DFT results

| Compound | Symmetry | Theory | Calculated Eg [eV] | experiment |
|---|---|---|---|---|
| β-Li3N | P63/mmc | HSE06@PBE | 2.31 | Li3N (hexagonal alpha-Li3N, P6/mmm): band gap 2.18 eV (single crystal, optical measurement) |
| CuZn2O3 | P3m1 | revPBE+D3 | 0.00 | - |